First-principles data

formula; symmetry; case; method; remark; top zone-centre optical mode [cm-1]; lab value
WRuSi; F-43m; -; r2SCAN meta-GGA; without LO-TO splitting; 318; -
CaF2-type cobalt disilicide; -; +1.5% uniaxial strain along [001], other dimensions held; PET-MAD-S 1.6 (machine-learned potential); without LO-TO splitting; 302; -
VW3N4; P-6m2; -; r2SCAN meta-GGA; without LO-TO splitting; 587; -
W7Ta; P-4m2; -; EAM (force field); without LO-TO splitting; 274; -
B2 cobalt aluminide; -; +2.25% uniaxial strain along [110], other dimensions held; r2SCAN meta-GGA; without LO-TO splitting; 350; -
HgMgBi; P4/nmm; -; DFT (PBEsol); without LO-TO splitting; 222; -
LuCuS2; P3m1; -; DFT (PBEsol); without LO-TO splitting; 348; -
GaCuS2; P3m1; -; DFT-LDA; without LO-TO splitting; 403; GaCuS2 (chalcopyrite, I-42d): highest zone-centre phonon = 372 cm⁻¹ (Raman spectroscopy)
AuCuIn2; P-3m1; -; DFT (PBEsol); without LO-TO splitting; 209; -
lithium nitrate; R-3c; -; DFT (PBEsol); without LO-TO splitting; 1409; highest zone-centre phonon = 1385 cm⁻¹ (single crystal, polarized Raman spectroscopy)
IrCuAl2; P-6m2; -; DFT-LDA; without LO-TO splitting; 359; -
cubic sodium sulfide; -; -; DFT (PBE); without LO-TO splitting; 197; -
RbLiSe; P4/nmm; -; DFT (PBEsol); without LO-TO splitting; 358; -
cadmium telluride; -; at 2 GPa; DFT (PBEsol); without LO-TO splitting; 153; CdTe (F-43m) at ambient pressure: highest zone-centre phonon = 141 cm⁻¹ (Raman scattering)
layered LiRhO2; -; +1.6% uniaxial strain along [11-20]; PET-OMat-S (machine-learned potential); without LO-TO splitting; 493; -
carbon; Fd-3m; at 8 GPa; DFT (PBE); without LO-TO splitting; 1317; C (diamond, Fd-3m) at ambient pressure: highest zone-centre phonon = 1332 cm⁻¹ (single crystal, Raman)